Computed values

* SnAg3Pt4 (I4/mmm), -2.4% biaxial strain in the (110) plane: r2SCAN meta-GGA mean atomic volume 16.2 Å^3/atom
* ScAg5 (C2/m), +1% biaxial strain in the (010) plane: GGA-PBEsol mean atomic volume 17.3 Å^3/atom
* PbScAuSe3 (P21/m): r2SCAN meta-GGA mean atomic volume 24.2 Å^3/atom
* rock-salt ZnO: LDA+U mean atomic volume 8.8 Å^3/atom; vs experiment: ZnO (P63mc): volume 11.90 Å³/atom (293 K, diffraction)
* ZnMgCa2N (P4/mmm): r²SCAN+SOC mean atomic volume 20.4 Å^3/atom
* Co2Se3 (P21/m), +0.5% uniaxial strain along [001]: r2SCAN meta-GGA mean atomic volume 17.3 Å^3/atom
* Sn2SiC (R3m): r2SCAN meta-GGA mean atomic volume 19.7 Å^3/atom
* CuCaAs (P-6m2): SCAN+rVV10 mean atomic volume 19.9 Å^3/atom
* SnMgSTe (P4/mmm), at 2 GPa: r2SCAN meta-GGA mean atomic volume 25.0 Å^3/atom
* Ba3Ge2Si2 (Immm), at 4.5 GPa: PET-OMat-S (machine-learned potential) mean atomic volume 27.2 Å^3/atom
* TaFeBa2O6 (P4/mmm): GAM (remark: not the ground state) mean atomic volume 14.1 Å^3/atom
* Bi3CuCo (P6_3mc): GGA-PBEsol mean atomic volume 22.2 Å^3/atom
* Pt3Co (Pm-3m): GGA-PBEsol mean atomic volume 14.0 Å^3/atom; vs experiment: volume 14.06 Å³/atom (diffraction)
* AlMo2TiC2 MAX phase: GGA-PBEsol mean atomic volume 11.9 Å^3/atom
* Al2In2PSb3 (R3m): r2SCAN meta-GGA mean atomic volume 29.8 Å^3/atom
* NiCuAl3 (Imm2): PET-OMat-S (machine-learned potential) (remark: doubtful: it relaxed to a cell whose proportions differ from the given one's by over 8%) mean atomic volume 13.4 Å^3/atom
* Al2Cu5 (I4/mmm), at 2.5 GPa: GGA-PBEsol mean atomic volume 12.0 Å^3/atom
* In3B2As5 (Imm2): GAM mean atomic volume 22.8 Å^3/atom
* HgSnSeTe (I-4m2): MACE-MPA-0 (machine-learned potential) mean atomic volume 28.5 Å^3/atom
* In3Ni5 (Cmmm): SevenNet-l3i5 (machine-learned potential) mean atomic volume 14.4 Å^3/atom
* BaSrGa2F10 (Imm2): r2SCAN meta-GGA (remark: doubtful) mean atomic volume 15.7 Å^3/atom
* Zr2PtNiSi2 (R3m): r2SCAN meta-GGA mean atomic volume 17.6 Å^3/atom
* InGaSTe (P3m1): r²SCAN+D3(BJ) mean atomic volume 28.4 Å^3/atom
* C6H3F3 (C2/c), at 6 GPa: SevenNet-l3i5+D3(BJ) (machine-learned potential) (remark: doubtful: it relaxed to a cell whose proportions differ from the given one's by over 8%) mean atomic volume 8.2 Å^3/atom; vs experiment: C6H3F3 (C2/c) at ambient pressure: volume 11.65 Å³/atom (233 K, diffraction)